First-principles data

When SnPtS4 (space group P2/m) (at 1 GPa) is calculated with HSE06@PBE, the calculated band gap Eg is 1.1 eV.

When WPt2Si3 (space group Pmc21) is calculated with LAK, the calculated band gap Eg is 0.0 eV.

We ran HSE06 on ordered YCl1.5Br1.5 (space group Pm) (on the lattice of La2Cl3Br3) and found that its calculated band gap Eg is 4.8 eV.

When CuAu-type In0.5Ga0.5P is calculated with GW (G0W0 from PBEsol), the calculated band gap Eg is 1.4 eV. In the lab, In0.5Ga0.5P (alloy, F-43m) shows a band gap of 1.9 eV (295 K).

We ran GW (G0W0 from PBE) on FeAsS (space group P21/c) and found that its calculated band gap Eg is 0.9 eV. Experiment gives FeAsS (P21/c) a band gap of 0.78 eV.

We ran PBEsol on AgInO2 (space group R-3m) and found that its calculated band gap Eg is 0.0 eV. Experimentally, it has a band gap of 1.92 eV (α, delafossite).

We ran GW (G0W0 from PBE) on tetragonal ZrO2 (+2.4% biaxial strain in the (001) plane, other dimensions held) and found that its calculated band gap Eg is 5.1 eV. As measured, unstrained ZrO2 (tetragonal, P42/nmc) has a band gap of 5.8 eV.

We ran LDA on ordered Hf0.5Ti0.5O2 (space group I-4m2) (+0.5% biaxial strain in the (110) plane) and found that its calculated band gap Eg is 2.3 eV. In the lab, Hf0.5Ti0.5O2 (orthorhombic, Pbcn) shows an optical gap of 3.42 eV (nanostructure, nanocrystalline sputtered film, allowed indirect transition, optical transmission).

We ran GW (G0W0 from PBEsol) on GaAlPSb (space group Pmm2) (remark: doubtful: the step to a band edge, which was taken from another method's bands, may not hold here) and found that its calculated band gap Eg is 0.8 eV.

When ScGaS3 (space group P3m1) (at 1.5 GPa) is calculated with GW (G0W0 from PBEsol), the calculated band gap Eg is 2.5 eV.

We ran rev-vdW-DF2 on ordered W0.5Mo0.5S2 (space group P-3m1) and found that its calculated band gap Eg is 0.9 eV. When W0.5Mo0.5S2 (alloy, P63/mmc) is measured, the band gap is 1.4 eV (photoluminescence at ambient conditions).

When ScPb2TaO6 (space group Amm2) (-2% biaxial strain in the (001) plane) is calculated with r2SCAN, the calculated band gap Eg is 3.3 eV.

We ran HSE06@PBE on Na2CdPbO4 (space group I-4m2) (at 3 GPa) and found that its calculated band gap Eg is 1.5 eV.

We ran PBEsol on Zr3Ge3N8 (space group C2) (+1% biaxial strain in the (100) plane) and found that its calculated band gap Eg is 1.5 eV.

We ran HSE06@PBE on LaBiAl2O6 (space group R32) and found that its calculated band gap Eg is 4.0 eV.

When ordered Hf0.5Zr0.5O2 (space group Pc) is calculated with PBEsol, the calculated band gap Eg is 3.9 eV.